Simulation summary

* InRu2Y3 (space group P4/mmm): HISS computed energy gap 0.0 eV
* ZrSi2C3 (space group Imm2), uniaxial strain ∥ [010]: +3%, transverse dimensions constant: sX-LDA computed energy gap 0.8 eV
* Sn3Te2Se (space group R32): optB88-vdW computed energy gap 0.0 eV
* ZnMg5 (space group P-6m2): HSE06 hybrid DFT computed energy gap 0.0 eV
* SnCaN2 (space group I-42d): RS-DDH computed energy gap 2.5 eV [expt.: SnCaN2 (R-3m): band gap 2.3 eV (UV-vis diffuse reflectance)]
* CaNaRbH4 (space group I4mm): evGW0@r²SCAN computed energy gap 6.2 eV
* Fe2AlGa3 (space group C2): DFT (PBEsol) computed energy gap 0.2 eV
* cubic ZnSe, (110)-plane biaxial strain: +1%: revPBE0 computed energy gap 3.1 eV [expt.: unstrained ZnSe (sphalerite, F-43m): band gap 2.58 eV (at Γ)]
* Ac4N2Se3 (space group C2/m): AM05 computed energy gap 1.0 eV
* BeZnTe2 (space group Pmn21): HSE06 hybrid DFT computed energy gap 2.7 eV
* HfCs2Br2I4 (space group C2/m): DFT (PBEsol) computed energy gap 2.1 eV
* AlWO4 (space group Cmmm), (001)-plane biaxial strain: -1%: r²SCAN-L computed energy gap 0.0 eV
* CsRbTe (space group P4/nmm): GW (G0W0@r²SCAN) computed energy gap 3.1 eV
* InBNAs (space group R3m), shear strain of +3% between the [1-100] and [0001] directions: DFT (PBEsol) computed energy gap 0.0 eV
* Hf3TaC4 (space group Pm-3m): HSE03 computed energy gap 0.0 eV
* Cs2KRbSeS (space group I212121): HISS computed energy gap 3.1 eV
* Pt2ZrS2Se4 (space group P3m1), shear strain of +3% between the [11-20] and [1-100] directions: r²SCAN+D3(BJ) computed energy gap 0.0 eV
* Cd2SiTe4 (space group I-42m), lattice fixed to that of Mg2SiTe4: HSE06 hybrid DFT computed energy gap 2.2 eV
* InGaZnO4 (space group R3m): HSE06 hybrid DFT computed energy gap 3.0 eV [expt.: InGaZnO4 (R-3m): band gap 3.27 eV (powder, optical gap)]
* Ba3Se2Te (space group P-3m1): HSE06 hybrid DFT computed energy gap 2.4 eV
* AgV5 (space group Cmmm): optB86b-vdW computed energy gap 0.0 eV
* hexagonal ZrO, shear strain of +3.6% between the [0001] and [1-100] directions: r²SCAN+rVV10 computed energy gap 0.0 eV
* GeSnSSe (space group Cm): TASK computed energy gap 1.0 eV
* TiVCN (space group P4mm): r2SCAN meta-GGA computed energy gap 0.0 eV